First-principles data

Task: estimate the MACE-MPA-0 (machine-learned potential) result for CoNiGe2 (Pmc21) (+1% uniaxial strain along [010]).
Answer: strain energy 0.387 meV/atom and uniaxial stress (+ tensile, − compressive) 0.938 GPa

Task: estimate the r2SCAN result for IrCo (R$\bar{3}$m, rhombohedral) (uniaxial strain ∥ [0001]: +2.4%).
Answer: total magnetic moment per atom 0.00 μB per atom

Q: What does PBEsol give for PtCuAl$_2$ (P2/m, monoclinic)?
A: The formation enthalpy is -0.49 eV per atom.

Q: What does PBE+D3(BJ) give for ordered AlP$_{0.5}$As$_{0.5}$ (R3m, rhombohedral) (under biaxial strain of +3.6% in the (0001) plane)?
A: The cell volume per atom is 22.7 Å³/atom.

Q: What does LDA give for ordered Sn$_{1.5}$Ge$_{0.5}$C (P3m1, trigonal) (remark: doubtful: the k-mesh, or the interpolation on it, may be too coarse)?
A: The electronic DOS in a window of about ±0.2 eV centered on the Fermi energy is 0.242 states/eV per atom.

Q: What does PBEsol give for ordered Sn$_{0.5}$Ge$_{0.5}$S$_{0.5}$Te$_{0.5}$ (R3m, rhombohedral) ((0001) plane strained biaxially by -3.6%, remaining dimensions unchanged)?
A: The mean nearest-neighbour (NN) spacing is 2.749 angstrom, the minimum distance from Sn to its nearest neighbors is 2.709 angstrom and the longest Sn–X distance (X = first-shell neighbor) is 2.709 angstrom.

Q: What does PBE give for Fe3IrNi2B6 (Amm2)?
A: The total magnetic moment per atom is 0.22 μB per atom.

Q: What does PBEsol give for MoCo$_2$ (P6$_3$/mmc, hexagonal) (remark: without LO-TO splitting)?
A: The top zone-centre optical mode is 420 cm-1.

Experimentally, unstrained CoAl (B2, Pm-3m) has a density of 6.14 g/cm³ (from lattice parameters).
Q: What does PBE give for B2 CoAl (Pm-3m) (+1% biaxial strain in the (110) plane)?
A: The crystal density is 6.062 g cm⁻³, the mean nearest-neighbour (NN) spacing is 2.469 angstrom, the minimum distance from Al to its nearest neighbors is 2.469 angstrom, the longest Al–X distance (X = first-shell neighbor) is 2.495 angstrom and the strain perpendicular to the (110) plane is -0.546 %.

Q: What does PBE give for ordered SnS$_{0.25}$Se$_{0.25}$Te$_{0.5}$ (Pmm2, orthorhombic) (remark: without LO-TO splitting)?
A: The top zone-centre optical mode is 173 cm-1.

Q: What does LAK give for Ba$_2$CeMoS$_6$ (P4/mmm, tetragonal)?
A: The electronic DOS in a window of about ±0.2 eV centered on the Fermi energy is 0.344 states/eV per atom.

Q: What does PBE give for Ru$_2$Rh$_3$CoAl$_6$ (Pmmm, orthorhombic)?
A: The a-axis length is 3.000 angstrom, the cell length b is 4.199 angstrom, the unit-cell parameter c is 12.60 angstrom, the crystal density is 7.655 g cm⁻³, the mean nearest-neighbour (NN) spacing is 2.558 angstrom and the minimum distance from Rh to its nearest neighbors is 2.519 angstrom.

Task: estimate the PBE+U result for TiVO$_4$ (Pmn2$_1$, orthorhombic) (under +2.25% shear between [001] and [100]).
Answer: total magnetic moment per atom 0.17 μB per atom

Q: What does PET-OMat-S (machine-learned potential) give for HfZrNbN$_3$ (P3m1, trigonal)?
A: The Hill shear modulus is 121.0 GPa, the Young's modulus E in the Hill approximation is 313.3 GPa, the c$_{11}$ is 401.6 GPa, the c$_{12}$ is 157.4 GPa, the c$_{13}$ is 203.1 GPa and the c$_{33}$ is 363.6 GPa.

Q: What does SevenNet-l3i5 (machine-learned potential) give for BiNiO$_3$ (R3c, rhombohedral) ((11$\bar{2}$0) plane strained biaxially by +4.5%, remaining dimensions unchanged)?
A: The strain energy is 38.88 meV/atom and the average in-plane stress (σ$_{xx}$ + σ$_{yy}$)/2 (tensile > 0) is 10.34 GPa.

Q: What does PBEsol give for NiCu2Ag (P4/mmm) (on the lattice of NiCu2Zn) (remark: doubtful)?
A: The mean Fermi speed is 5.207 10⁵ m/s.

Q: What does PBEsol give for RbSn2PCl6 (P4/mmm) (-1.2% biaxial strain in the (100) plane)?
A: The cell volume per atom is 29.6 Å³/atom.

Q: What does PET-OMAD-S (machine-learned potential) give for NbTi$_4$N$_5$ (R$\bar{3}$m, rhombohedral) (remark: without LO-TO splitting)?
A: The top zone-centre optical mode is 616 cm-1.

Q: What does HSE06 give for ordered In$_{0.6}$Al$_{0.4}$As (R3m, rhombohedral)?
A: The calculated lowest direct band-gap energy E$_{dir}$ is 1.022 eV.

Q: What does PBE give for ordered Sc$_{0.6}$In$_{0.2}$Al$_{0.2}$N (C2/m, monoclinic)?
A: The cell volume per atom is 11.2 Å³/atom.

Task: estimate the PBE result for TaVS$_5$ (I4mm, tetragonal) (pressure: 0.5 GPa).
Answer: electronic DOS in a window of about ±0.2 eV centered on the Fermi energy 0.593 states/eV per atom

Task: estimate the PBEsol result for Ti$_4$Co$_7$Ge$_6$ (Im$\bar{3}$m, cubic) (uniaxial strain ∥ [111]: +2%).
Answer: cell volume per atom 12.8 Å³/atom

Q: What does r²SCAN+rVV10 give for Sc$_2$Se$_3$ (R$\bar{3}$m, rhombohedral)?
A: The conduction-band effective mass is 0.63 m_0.

Task: estimate the r2SCAN result for a two-dimensional (2D) nanosheet of ReMo<sub>2</sub>S<sub>5</sub>Se (remark: doubtful).
Answer: electron work function 4.07 eV

Q: What does PET-MAD-S 1.6 (machine-learned potential) give for Sc$_5$InN$_6$ (C2/m, monoclinic)?
A: The formation enthalpy is -1.84 eV per atom.

Q: What does RPBE give for RbAu$_3$S$_2$ (C2/m, monoclinic) (uniaxial strain ∥ [010]: -2.25%)?
A: The calculated VBM–CBM gap is 1.63 eV.

Task: estimate the PW91 result for OsSbSe (P2$_1$/c, monoclinic) (remark: doubtful).
Answer: m$_h$* (harmonic average over directions) 0.730 m_0

Task: estimate the HSE06 result for Mg$_4$Bi$_2$O$_9$ (P$\bar{3}$c1, trigonal).
Answer: calculated lowest direct band-gap energy E$_{dir}$ 2.553 eV

In experiments on HfN (Fm-3m), the volume is 11.53 Å³/atom (diffraction).
Q: What does PBEsol give for rock-salt HfN (Fm-3m)?
A: The cell volume per atom is 11.4 Å³/atom.

Q: What does PBE give for Pd$_6$GeSi$_2$ (P$\bar{6}$, hexagonal) (under biaxial strain of -1.5% in the (0001) plane) (remark: doubtful: the k-mesh, or the interpolation on it, may be too coarse)?
A: The electronic DOS in a window of about ±0.2 eV centered on the Fermi energy is 0.227 states/eV per atom.

Task: estimate the PW91 result for Ba$_2$SbNbTe$_6$ (P$\bar{3}$m1, trigonal).
Answer: calculated VBM–CBM gap 0.00 eV

In the lab, ThO2 (fluorite (cubic), Fm-3m) shows a band gap of 5.4 eV (single crystal, spectroscopic ellipsometry).
Q: What does r2SCAN give for ThO2 (I41/amd)?
A: The calculated VBM–CBM gap is 3.49 eV.